Q: What does WC give for hexagonal AlI3O9 (space group P6_3)?
A: The theoretical E_gap is 3.1 eV.

Experiment gives unstrained Bi2Te3 (R-3m) a band gap of 0.15 eV (0 K).
Task: estimate the PBE+D3(BJ) result for rhombohedral Bi2Te3 (space group R-3m) (biaxial ε_∥ = -1.6%, (0001) plane).
Answer: theoretical E_gap 0.3 eV

Task: estimate the GW (G0W0 from LDA) result for tetragonal ordered MgSe0.5S0.5 (space group P4/mmm).
Answer: theoretical E_gap 3.4 eV

Task: estimate the optB88-vdW result for In2Ga2P3As (space group R3m) (-3% uniaxial strain along [0001]).
Answer: theoretical E_gap 0.3 eV

Task: estimate the HSE06@PBE result for rhombohedral Al2InO6Y (space group R32) (keeping the LaYAl2O6 lattice).
Answer: theoretical E_gap 3.7 eV

In experiments on unstrained Ba2O6TiZr (alloy, Pm-3m), the band gap is 3.3 eV (diffuse reflectance).
Q: What does HSE06 give for tetragonal Ba2O6TiZr (space group P4/mmm) (-1.6% [001] uniaxial strain)?
A: The theoretical E_gap is 3.7 eV.

Q: What does GGA-PBE give for cubic BiBr6Cs2Tl (space group Fm-3m) (biaxial ε_∥ = -0.75%, (001) plane)?
A: The theoretical E_gap is 1.6 eV.

Task: estimate the GGA-PBE result for AlB2N2P (space group P3m1).
Answer: theoretical E_gap 0.7 eV

Experiment gives AuIn (phase not stated) a band gap of 0 eV (a metal, no gap).
Task: estimate the GGA-PBEsol result for AuIn (space group Fm-3m).
Answer: theoretical E_gap 0.0 eV

Task: estimate the GGA-PBE result for trigonal CdHg3S2Se2 (space group P3m1).
Answer: theoretical E_gap 0.0 eV

Q: What does revPBE give for rhombohedral AlO3V (space group R32) (+2% [11-20] uniaxial strain)?
A: The theoretical E_gap is 0.0 eV.

As measured, Ga0.8Al0.2As (alloy, F-43m) has a band gap of 1.7 eV (film, host layers of quantum well solar cell).
Task: estimate the PBE0@PBE result for orthorhombic ordered Ga0.8Al0.2As (space group Imm2) (uniaxially strained by +2.25% along [010], zero transverse strain).
Answer: theoretical E_gap 1.8 eV

Q: What does PBEsol+D3 give for orthorhombic CGe2O6 (space group C222)?
A: The theoretical E_gap is 3.0 eV.

Q: What does HSE06 give for hexagonal Cu2NiSe3 (space group P-6m2) (at p = 4.5 GPa)?
A: The theoretical E_gap is 0.0 eV.

As measured, GaLiTe2 (I-42d) has a band gap of 2.31 eV (chalcopyrite).
Task: estimate the GGA-PBE result for chalcopyrite GaLiTe2 (space group I-42d).
Answer: theoretical E_gap 1.6 eV

Q: What does HSE03 give for YScGaN3 (space group P3m1)?
A: The theoretical E_gap is 1.6 eV.